Task: estimate the DFT-PBEsol result for CdK2P2Rb2 (R3m, rhombohedral).
Answer: CBM effective mass 0.26 m₀

Task: estimate the HSE12s result for Bi3O6Sc (P2_1/c, monoclinic).
Answer: computed band gap 3.5 eV

Task: estimate the DFT-r2SCAN result for Ga2LaSr(0 1 0) (P2_1/m, monoclinic) (4.3 Å thick film).
Answer: vacuum work function 2.4 eV

Task: estimate the DFT-HSE06 result for TiV3(1 0 0) (P4/nmm, tetragonal) (8.9 Å thick film).
Answer: average DOS within approximately ±0.2 eV of the Fermi level 0.803 states/eV per atom

Task: estimate the r2SCAN+SOC result for AlAuSSe (Cm, monoclinic) (remark: doubtful).
Answer: orientationally averaged effective hole mass (harmonic average) 0.601 m₀

Q: What does DFT-r2SCAN give for a lead dopant on a lithium site (Pb_Li) in BBaLiO3 (P2_1/c, monoclinic) (substitution level 1/4)?
A: The net μ_spin per cell is 1 μB and the max. atomic spin moment ms is 0.140 μB.

Q: What does DFT-HSE06 give for Al2As4In3Sb(0 1 0) (Imm2, orthorhombic) (4.3 Å thick film)?
A: The mean nearest-neighbour distance is 2.520 Å, the film thickness measured between the outermost atomic centers is 4.026 Å and the shortest interatomic contact is 2.392 Å.

Q: What does AM05 give for a nitrogen dopant on an oxygen site (N_O) (5-fold site) in FeO3Rb3 (C2/m, monoclinic) (substitution level 1/12) (remark: doubtful: it includes the strain energy of another functional's geometry)?
A: The substitution energy is 3.1 eV.

Q: What does DFT-PBEsol give for K2PtTe2 (Immm, orthorhombic) (remark: doubtful)?
A: The CBM effective mass is 0.37 m₀.

Q: What does DFT-HSE06 give for an aluminum dopant on a silicon site (Al_Si) in HfRh4SiZn2 (P4/mmm, tetragonal) (substitution level 1/4)?
A: The substitution energy is -0.8 eV.

Task: estimate the DFT (LDA) result for a free-standing 2D crystal of GeMnS4 (C2/m, monoclinic) (1-layer).
Answer: cleaving energy 0.3 J m-2

Q: What does DFT-HSE06 give for As2LaNi(1 0 0) (P4/nmm, tetragonal) (9.9 Å thick film) (remark: doubtful: it includes the strain energy of another functional's geometry)?
A: The surface formation energy is 0.9 J m-2.

Q: What does r2SCAN+D3(BJ) give for a scandium dopant on a calcium site (Sc_Ca) (next to 12 Au and 2 Ca) in Au3BiCa2 (P6/mmm, hexagonal) (substitution level 1/12) (remark: doubtful: it includes the strain energy of another functional's geometry)?
A: The substitution energy is 0.3 eV.

Task: estimate the r2SCAN+SOC result for InIr2Mg(1 1 0) (Fm-3m, cubic) (11.1 Å thick film) (remark: doubtful: it includes the strain energy of another functional's geometry).
Answer: surface formation energy 1.8 J m-2

Q: What does DFT-HSE06 give for Ag3InMg2 (P-3m1, trigonal)?
A: The computed band gap is 0.0 eV.

Task: estimate the DFT-PBEsol result for a bromine dopant on a sulfur site (Br_S) (site 1 of 4) in CdHgSSe (Cm, monoclinic) (substitution level 1/8).
Answer: substitution energy 0.0 eV

Q: What does DFT (LDA) give for a bismuth dopant on a molybdenum site (Bi_Mo) in wolframite-type MgMoO4 (substitution level 1/4)?
A: The computed widest gap in the density of states around EF is 2.144 eV and the computed gap between the highest occupied and lowest unoccupied levels is 0.000 eV.
In the lab, MgMoO4 (C2/m) shows an optical gap of 4.97 eV (the energy at which the edge's Urbach tails converge, from 100 to 500 K, by optical absorption, on a single crystal).

Q: What does DFT-PBEsol give for the neutral magnesium vacancy (V_Mg) in ordered CaMg0.5Zn1.5 (P6_3/mmc, hexagonal) (36-atom supercell, elemental reference states)?
A: The E_form is 1.2 eV.

Task: estimate the DFT-HSE06 result for C27NbSi26 (F-43m, cubic).
Answer: computed widest gap in the density of states around EF 2.177 eV and computed gap between the highest occupied and lowest unoccupied levels 0.000 eV

Q: What does DFT-HSE06 give for the neutral arsenic vacancy (V_As) (site 3 of 4) in Al5As4InP2 (Pm, monoclinic) (24-atom supercell)?
A: The computed widest gap in the density of states around EF is 0.571 eV and the computed gap between the highest occupied and lowest unoccupied levels is 0.000 eV.

Q: What does DFT-PBEsol give for the (100) surface of CsPbBr3 (Cmcm) (8.9 Å film)?
A: The surface formation energy is 0.2 J m-2.

Task: estimate the DFT-r2SCAN result for O substituting for N in MgSc2InN (P4/mmm) (1 in 8).
Answer: cell parameter a 4.447 Å, length of lattice vector c 4.352 Å, average nearest-neighbor distance at the 6-coordinate dopant site 2.243 Å and relative variation of the volume per atom -0.053 %

Q: What does DFT-PBEsol give for Ge2HfSi4Ti3V2 (Pmm2, orthorhombic)?
A: The mean separation ⟨d⟩ between hafnium and its 12 closest neighbors is 2.814 Å.

Q: What does DFT-PBEsol give for Rh3Cu3S8 (R-3m)?
A: The formation energy from the elements is -0.4 eV/atom.

Task: estimate the DFT-r2SCAN result for MoNb3Ta(1 0 0) (P-1, triclinic) (10.3 Å thick film).
Answer: surface formation energy 2.7 J m-2

Task: estimate the HISS result for Ge3Y5 (P6_3/mcm, hexagonal).
Answer: average DOS within approximately ±0.4 eV of the Fermi level 0.391 states/eV per atom

Task: estimate the DFT-PBEsol result for Al5MnRh6 (Cmmm, orthorhombic) (remark: without LO-TO splitting).
Answer: highest Γ-point phonon frequency 396 cm-1

Task: estimate the DFT (LDA) result for ordered In0.8Ga0.2As (Cm, monoclinic).
Answer: computed band gap 0.0 eV
Experimentally, In0.8Ga0.2As (alloy, zinc blende, F-43m) has a band gap of 0.51 eV (film, 300 K, photoluminescence).

Q: What does DFT-PBEsol give for O4SrTe (C2/c, monoclinic)?
A: The static εr is 11.

Task: estimate the rev-vdW-DF2 result for SSb8Se5Te6 (Cm, monoclinic).
Answer: E_mix (ref. Sb4Se3Te3 and Sb4S3Te3, both R3m) -0.428 meV per atom

Q: What does SCAN+rVV10 give for As5Sc4Ti (I4/m, tetragonal)?
A: The average DOS within approximately ±0.2 eV of the Fermi level is 0.301 states/eV per atom.

Task: estimate the rVV10 result for In3SbTe6 (P2_1/m, monoclinic).
Answer: average DOS within approximately ±0.4 eV of the Fermi level 0.252 states/eV per atom